Computed values

At the DFT-LDA level, a VTiC₂(110) slab in P4/mmm (slab thickness = 12.6 Å) (remark: doubtful: it includes the strain energy of another functional's geometry) shows a surface energy of 1.8 J/m2.
At the GGA-PBEsol level, Pt₃S₂Se₄ in C2/m (remark: doubtful) shows a shear modulus (Hill average) of 31.00 GPa, a Young's modulus (Hill average) of 77.98 GPa, a Poisson's ratio (Hill average) of 0.258, a longitudinal speed of sound in a polycrystal of 3.193 km/s, a transverse speed of sound in a polycrystal of 1.824 km/s and an elastic Debye temperature of 225.7 K.
According to GGA-PBE, a CuAgS₂(010) slab in P2₁/c (slab thickness = 9.5 Å) has a work function of 5.5 eV.
At the GGA-PBE level, a Se_I center (4-fold site) in barium diiodide in P6̄2m (8.33% Se doping) shows a lattice constant a of 9.256 Å, a lattice constant c of 5.299 Å, a mean distance from the doped site to its 4 nearest neighbours of 3.251 Å and a change in volume per atom of -1.072 %.
At the GGA-PBEsol level, a V_Al[0] center in AlGaLi₂O₄ in C2/m (32-atom supercell) shows a mean outward shift of the defect site's first shell of neighbours of 0.161 Å and a largest shift of a host atom of 0.190 Å.
According to GGA-PBE, a lithium gallium disulfide(110) slab in I4̄2d (slab thickness = 10.0 Å) has a mean distance to the nearest neighbour of 2.304 Å, a distance between the film's outermost nuclei of 8.571 Å and a shortest distance between two atoms of 2.167 Å.
According to rSCAN, a HgPb₃SeTe₃(010) slab in Amm2 (slab thickness = 12.1 Å) has a calculated band gap of 1.1 eV.
According to DFT-LDA, a (110)-oriented slab of elemental tin (thickness: approx. 12 Å) has a work function of 4.6 eV.
According to HSE06@PBE, a (110)-oriented slab of disodium telluride (ca. 8 Å thick, outermost sodium exchanged for potassium) has an electron affinity of 1.6 eV.
At the r2SCAN+rVV10 level, a free-standing 2D crystal of SnTiSe₄ in P2/m (2L) shows a work function of 5.9 eV.
According to GGA-PBEsol, NbTaLiNaO₆ in R3 has a lattice constant a of 5.335 Å and a lattice constant c of 13.76 Å.
According to PET-OMat-S+D3(BJ) (machine-learned potential), a Ga_Mg center (site 2 of 3) in SnMgO₂ in Pm (site fraction 1/6) (remark: doubtful: it relaxed to a cell whose proportions differ from the given one's by over 8%) has a substitution energy of 2.7 eV.
According to GGA-PBE, a SnMg₂SiN₄(100) slab in I4̄ (slab thickness = 9.5 Å) has a surface energy of 2.8 J/m2.
According to GGA-PBE, a Cu3Au-type MnPt₃(111) slab (slab thickness = 9.1 Å) has a net moment of 1.1 μB/atom.
In the lab, bulk AlCu (body-centered orthorhombic) shows a band gap of 0 eV (metallic, no gap). At the revPBE level, an AlCu(110) slab in P4/mmm (slab thickness = 4.1 Å) shows a calculated band gap of 0.0 eV.
At the MS2 level, an AlGa₂As₃(112̄0) slab in P3m1 (slab thickness = 8.1 Å) shows an electron affinity of 4.0 eV.
At the AM05 level, TiNbN₂ in P3̄m1 shows a density of states within about 0.2 eV of the Fermi level of 0.681 states/eV per atom and a mean Fermi velocity of 3.058 10⁵ m/s.
According to PBE0@PBE, an AlIn₂P₂Sb(010) slab in Imm2 (slab thickness = 8.5 Å) has a calculated smallest direct gap of 2.044 eV.
At the GGA-PBEsol level, a Ti₂ZrN₃(101̄0) slab in P3̄m1 (slab thickness = 5.3 Å) shows a mean distance to the nearest neighbour of 1.943 Å, a distance between the film's outermost nuclei of 4.147 Å and a shortest distance between two atoms of 1.905 Å.
In experiments on RhNaO2 (R-3m), the volume is 10.75 Å³/atom (diffraction). According to SevenNet-l3i5 (machine-learned potential), RhNaO₂ in R3̄m has a volume of 11 Å³/atom.
At the rev-vdW-DF2 level, PdPtTe2 in P21/m shows a density of states within about 0.2 eV of the Fermi level of 0.571 states/eV per atom.
According to LAK, SnSi₅Ge₅C in Pm has a density of states within about 0.4 eV of the Fermi level of 0.080 states/eV per atom.
At the r2SCAN meta-GGA level, a S_Sn[0] center (next to 1 S and 5 Se) in ordered SnSe₁.₂₅S₀.₇₅ in Cm (24-atom supercell) shows a mean outward shift of the defect site's first shell of neighbours of -0.051 Å and a largest shift of a host atom of 0.164 Å.
According to PET-OMat-S+D3(BJ) (machine-learned potential), a Te_S[0] center (site 1 of 2) in Ga₄TeSeS₂ in P3m1 (32-atom cell, chemical potentials of the pure elements) has a defect formation energy of 0.8 eV.